A neutral Sc vacancy in Mg2ScVO6 in R3 (40-atom cell) was studied in DD-RSH-CAM, where its theoretical width of the largest electronic gap close to E_F equals 3.656 eV, its theoretical electronic gap between occupied and empty levels equals 3.656 eV, its net spin magnetisation per cell equals 3 μB and its maximum site-projected spin moment equals 0.712 μB.

A Ru_In center in thortveitite-type In2Si2O7 (1 in every 6 substituted) was studied in DD-r2SCANH, where its theoretical width of the largest electronic gap close to E_F equals 4.505 eV, its theoretical electronic gap between occupied and empty levels equals 4.505 eV, its net spin magnetisation per cell equals 1 μB and its maximum site-projected spin moment equals 0.755 μB.

In experiments on undoped Ga2SeTe2 (defect zincblende, vacancies without long-range order, F-43m), the band gap is 1.27 eV (optical transmission and reflectance). A Pb_Ga center (next to 1 Se and 3 Te) in monoclinic Ga2SeTe2 in Cm (1 in every 12 substituted) was studied in r2SCAN, where its theoretical width of the largest electronic gap close to E_F equals 0.310 eV and its theoretical electronic gap between occupied and empty levels equals 0.000 eV.

Within HSE06, monoclinic HgZn2Te3 in Pm is found to have a theoretical width of the largest electronic gap close to E_F of 1.226 eV and a theoretical electronic gap between occupied and empty levels of 1.226 eV.

Within HSE06, a neutral Si vacancy in Mg2TiSiN4 in Pmn21 (32-atom cell) is found to have a theoretical width of the largest electronic gap close to E_F of 1.777 eV, a theoretical electronic gap between occupied and empty levels of 0.867 eV, a net spin magnetisation per cell of 4 μB and a maximum site-projected spin moment of 0.657 μB.

Experiment gives Ga0.75Al0.25As (alloy, F-43m) a band gap of 1.81 eV (film, 300 K, direct, reflectivity). A Pb_Al center (site 2 of 2) in rhombohedral ordered Ga0.75Al0.25As in R3m (1 in every 6 substituted) was studied in PBEsol (remark: doubtful: it relaxed to a cell whose proportions differ from the given one's by over 8%), where its theoretical width of the largest electronic gap close to E_F equals 0.398 eV and its theoretical electronic gap between occupied and empty levels equals 0.000 eV.

Cl substituting for Se (site 2 of 3) in La3MnGaSe7 in P63 (1 in 28) was studied in HISS (remark: not the ground state), where its theoretical width of the largest electronic gap close to E_F equals 2.177 eV, its theoretical electronic gap between occupied and empty levels equals 0.422 eV, its net spin magnetisation per cell equals 19 μB and its maximum site-projected spin moment equals 4.587 μB.

A Si_Al center in rhombohedral Sc2VAlO6 in R3 (1 in every 4 substituted) was studied in HSEsol (remark: doubtful: the run may have ended in a false, metastable or unconverged electronic or spin state), where its theoretical width of the largest electronic gap close to E_F equals 1.929 eV, its theoretical electronic gap between occupied and empty levels equals 0.000 eV and its maximum site-projected spin moment equals 1.802 μB.

A Te_V center in tetragonal scheelite BiVO4 in I41/a (1 in every 4 substituted) was studied in HSE06, where its theoretical width of the largest electronic gap close to E_F equals 0.961 eV, its theoretical electronic gap between occupied and empty levels equals 0.926 eV, its net spin magnetisation per cell equals 1 μB and its maximum site-projected spin moment equals 0.221 μB.

Within r2SCAN, monoclinic InAl7P5As3 in Cm is found to have a theoretical width of the largest electronic gap close to E_F of 1.689 eV and a theoretical electronic gap between occupied and empty levels of 1.689 eV.

Within HSE06, an Al_Si center (site 1 of 4) in orthorhombic Ge2Si in Pmm2 (1 in every 16 substituted) is found to have a theoretical width of the largest electronic gap close to E_F of 0.783 eV and a theoretical electronic gap between occupied and empty levels of 0.000 eV.

Sr substituting for K in KRhSe2 in R-3m (1 in 7) was studied in HSE06, where its theoretical width of the largest electronic gap close to E_F equals 1.671 eV and its theoretical electronic gap between occupied and empty levels equals 0.000 eV.

Within HSE06, a N_O center (site 2 of 3) in orthorhombic BaSn2O3 in Pca21 (1 in every 12 substituted) is found to have a theoretical width of the largest electronic gap close to E_F of 1.111 eV, a net spin magnetisation per cell of 1 μB and a maximum site-projected spin moment of 0.229 μB.

An As_N center (site 2 of 4) in rhombohedral AlB3N4 in R3m (doped with 6.25% arsenic) was studied in HSE06, where its theoretical width of the largest electronic gap close to E_F equals 2.731 eV and its theoretical electronic gap between occupied and empty levels equals 2.731 eV.

orthorhombic CsNa2Bi in Pmmn was studied in HSE06, where its theoretical width of the largest electronic gap close to E_F equals 0.448 eV and its theoretical electronic gap between occupied and empty levels equals 0.448 eV.

A P_Sb center in monoclinic Bi3SbS2Te4 in Pm (1 in every 4 substituted) was studied in M05, where its theoretical width of the largest electronic gap close to E_F equals 1.772 eV and its theoretical electronic gap between occupied and empty levels equals 1.772 eV.